Computed values

LaN (lanthanum mononitride) in #217 by HSE (remark: doubtful: it includes the strain energy of another functional's geometry) -> formation energy per atom -1.16 eV atom⁻¹; vs measured: LaN (NaCl type, Fm-3m): formation enthalpy -72 kcal/mol
anticotunnite lithia by r²SCAN -> formation energy per atom -1.89 eV atom⁻¹; vs measured: Li2O (Fm-3m): formation enthalpy -598 kJ/mol (298 K, Kubaschewski thermochemical tables)
hafnium nickel germanide HfNi6Ge in #187 by SCAN+rVV10 -> atomic volume 11.6 Å³ per atom
Cs2HfBr6 (cesium hexabromohafnate) in #225, keeping the Cs2HfI6 lattice by TASK -> calculated lowest direct band-gap energy E_dir 4.663 eV
M'-LuTaO4 in P2/c by PET-OMAD-S (machine-learned potential) (remark: doubtful: this method may have relaxed the cell to another structure than the given one) -> shear modulus (VRH average) 54.40 GPa, VRH Young's modulus 142.2 GPa, max. Γ phonon freq. (computed cell) 760.0 cm⁻¹
magnesium mercury oxide Mg3HgO4 in #156 by rMS-RPBEl -> electron band mass 0.27 m₀
beryllium cadmium sulfide BeCd4S5 in #119 by PET-OMAD-S (machine-learned potential) -> bulk modulus K 65 GPa
lanthanum nickel copper carbide La2NiCuC in #123 by r²SCAN -> ρλ along the c-axis 7.473 10⁻¹⁶ Ω m²
Sr-Ni-Ag-Ga compound SrNiAgGa in #160, keeping the SrNiCuGa lattice by HSE (remark: without LO-TO splitting) -> highest phonon wavenumber at q = 0 (without LO–TO splitting) 227 cm⁻¹
Al-Ni compound Al5Ni in #123 by OFR2 -> atomic volume 14.5 Å³ per atom
Ga2NP in #156, (10-10) biaxial strain, ε = -1.2% by GGA-PBEsol -> atomic volume 15.3 Å³ per atom
BaZn3Ga in I4mm by AM05 -> formation energy per atom -0.23 eV atom⁻¹
W3Te2S4 in #1 by r2SCAN+rVV10 -> average bond length from Te to its 3 closest atoms 2.729 Å
Nb-Ni compound Nb5Ni in #123 by AM05 -> density of states within about 0.2 eV of the Fermi energy 1.185 states/eV per atom, shear modulus (VRH average) 36.65 GPa, VRH Young's modulus 103.4 GPa, second-order elastic constant C11 249.5 GPa, second-order elastic constant C12 190.6 GPa, second-order elastic constant C13 143.2 GPa
La4BiAsSb2 in P2/m by HSE -> density of states within about 0.2 eV of the Fermi energy 0.065 states/eV per atom
Zr-Ir-Pd compound ZrIr2Pd in #123, keeping the ZrIr2Ni lattice by BEEF-vdW -> density of states within about 0.2 eV of the Fermi energy 0.665 states/eV per atom, average Fermi velocity 4.836 10⁵ m/s, isotropically averaged Drude plasma energy 5.674 eV, basal-plane Drude plasma energy ħω_p 5.920 eV, c-axis Drude plasma frequency 5.145 eV, mean ρ0 × λ over crystal directions 8.854 10⁻¹⁶ Ω m²
CuV2Te4 in C2/m by MACE-MPA-0 (machine-learned potential) -> atomic volume 23.2 Å³ per atom
Si3C2Ge in #44 by HSEsol+SOC -> atomic volume 12.9 Å³ per atom
K2Zn2PAs in #187 by GGA-PBEsol -> formation energy per atom -0.43 eV atom⁻¹
Heusler Zr2TiAl by PET-OMat-S (machine-learned potential) (remark: without LO-TO splitting) -> highest phonon wavenumber at q = 0 (without LO–TO splitting) 262 cm⁻¹
LaSc5O9 in Cm, -1.6% uniaxial strain along [010] by GGA-PBEsol -> wavenumber of the lowest-lying optical phonon at the Brillouin zone centre (negative if imaginary) 97.96 cm⁻¹, one-third of the trace of the high-frequency dielectric tensor 5.067, long-wavelength index of refraction (isotropic average) 2.251
HfAl5 in Cmmm, +2% uniaxial strain along [001] by r²SCAN (remark: without LO-TO splitting) -> highest phonon wavenumber at q = 0 (without LO–TO splitting) 319 cm⁻¹
Ge3Si7 in #160 by HSE (remark: without LO-TO splitting) -> highest phonon wavenumber at q = 0 (without LO–TO splitting) 509 cm⁻¹; vs measured: Ge3Si7 (alloy, Fd-3m): highest zone-centre phonon 499 cm⁻¹ (film, Raman)
tantalum niobium carbide Ta3NbC2 in #6 by GGA-PBEsol -> calculated band gap 0.00 eV